Calculated properties

DFT (r2SCAN) run on C15 LuRh2 (Fd-3m) finished: computed band gap = 0.0 eV [expt.: band gap 0 eV (Laves, a metal, no gap)]
r²SCAN+rVV10 run on monoclinic SnSi5 (C2/m, #12), (100) biaxial strain, ε∥ = +3%, ε⊥ = 0 finished: computed band gap = 0.5 eV
DFT-PBE run on orthorhombic Hf3N2O3 (Cmcm, #63), 2 GPa finished: computed band gap = 3.3 eV
DFT-PBE run on Mg5Zn3O8 (R3m), +0.5% biaxial strain in the (0001) plane finished: computed band gap = 1.8 eV
PBE+D3 run on orthorhombic ordered Cd0.25Zn0.75Se0.125S0.625Te0.25 (Cmm2, #35), (001) in-plane biaxial strain of -1% finished: computed band gap = 1.0 eV
DFT (r2SCAN) run on cubic Li2PtIn (F-43m, #216) finished: computed band gap = 0.0 eV
PBE0@PBE run on MgS (P63mc) finished: computed band gap = 5.1 eV
GW (G0W0 from PBE) run on orthorhombic ordered Sn0.5Si0.5O2 (Cmmm, #65) finished: computed band gap = 4.1 eV
B3LYP run on orthorhombic TiGeO4 (Cmmm, #65), (100) in-plane biaxial strain of -1% finished: computed band gap = 3.1 eV
WC run on wurtzite boron phosphide finished: computed band gap = 0.9 eV [expt.: BP (F-43m): band gap 2.1 eV]
DFT (r2SCAN) run on hexagonal PbSiC2 (P63mc, #186) finished: computed band gap = 1.1 eV
HSE06@PBE run on tetragonal ordered Zn2Ge0.5Si0.5O4 (I-4, #82) finished: computed band gap = 4.3 eV